| Crystal | Space group | Functional | Result | lab value |
|---|---|---|---|---|
| ZrBi₂CaO₆ | #146 | r²SCAN | bulk over shear modulus 3.16; longitudinal sound speed 3.68 km/s; transverse sound speed 1.73 km/s; mean sound speed 1.95 km/s; Debye temperature 235 K; minimum lattice thermal conductivity 0.65 W/(m K) | - |
| Bi₂AgK₂Cs₃ | #166 | r2SCAN+rVV10 | nearest neighbours (Ag–Bi) 2.76 Å; nearest neighbours (K–Bi) 3.65 Å; nearest neighbours (Cs–Ag) 3.72 Å; nearest neighbours (Cs–K) 3.90 Å | - |
| Rh₃SrGe₂ | #191 | r²SCAN | nearest neighbours (Rh–Ge) 2.48 Å; nearest neighbours (Sr–Ge) 3.31 Å | - |
| C18N2S2Br2F10 | P21/c | r2SCAN+rVV10 | volume 14 Å³/atom | volume = 14.10 Å³/atom (110 K, diffraction) |
| IrY₂O₆ | #136 | r²SCAN | electrons per atom (filled shells, Y 4d) 1.1; band centre from the valence band top (filled shells, Y 4d) -3.30 eV; electrons per atom (filled shells, Ir 5d) 6.0; band centre from the valence band top (filled shells, Ir 5d) -5.08 eV; electrons per atom (filled shells, O 2p) 4.9; band centre from the valence band top (filled shells, O 2p) -2.84 eV | - |
| Rh₃MnS₄ | #215 | r²SCAN | electrons per atom (filled shells, Mn 3d) 5.9; band centre from the Fermi level (filled shells, Mn 3d) -2.69 eV; electrons per atom (filled shells, Rh 4d) 8.1; band centre from the Fermi level (filled shells, Rh 4d) -3.15 eV; electrons per atom (filled shells, S 3p) 4.3; band centre from the Fermi level (filled shells, S 3p) -5.35 eV | - |
| MgTiZnIn | Pmmm | r²SCAN | field gradient Vzz (Mg) 1.17 ×10²¹ V/m²; field gradient's asymmetry (Mg) 0.39; quadrupole coupling size (Mg) 5.62 MHz; highest NQR line (Mg) 1.64 MHz; field gradient Vzz (Ti) -0.62 ×10²¹ V/m²; field gradient's asymmetry (Ti) 0.97 | - |
| C₁₅H₁₅NSe₂ | #2 | HSE | calculated band gap 3.8 eV | - |
| C₄H₅N₂SCl | #63 | r2SCAN+rVV10 shifted to the HSE06 gap | refractive index at long wavelengths 1.82; electronic permittivity 3.32; refractive index at 589 nm 1.91; birefringence at long wavelengths 0.494; birefringence at 589 nm 0.589; Abbe number 11 | - |
| RuIBr2 | Amm2 | r2SCAN+rVV10 | mean Bader basin volume (Ru) 14.6 Å³; mean Bader basin volume (I) 37.5 Å³; mean Bader basin volume (Br) 32.2 Å³ | - |
| MoVTa₆ | #139 | r²SCAN | states at Fermi level with spin-orbit coupling 0.96 per eV per atom | - |
| Sn₂Na₅ | #166 | r²SCAN | interband ε2 (3 eV) 12; interband ε2 (5 eV) 2.8 | - |
| (NH4)2C2O4·H2O | P21212 | r2SCAN+rVV10 | shear modulus 12.8 GPa; Young's modulus 33.7 GPa; Poisson ratio 0.32; density 1.59 g/cm³; hydrostatic bulk modulus 27.2 GPa; universal anisotropy index 0.95 | - |
| MnSb₂O₆Se | #15 | r2SCAN+U | net magnetic moment 0.0 μB/atom | - |
| Mn2Pu3N6 | I4/mmm | r²SCAN | site moments (Mn) 2.23 μB | - |
| Ga₃Ni₂Y | #191 | r²SCAN | absorption of a small sphere in water (400 to 700 nm) 17 μm²/μm³; absorption of a small sphere in water (700 to 1350 nm) 4.5 μm²/μm³ | - |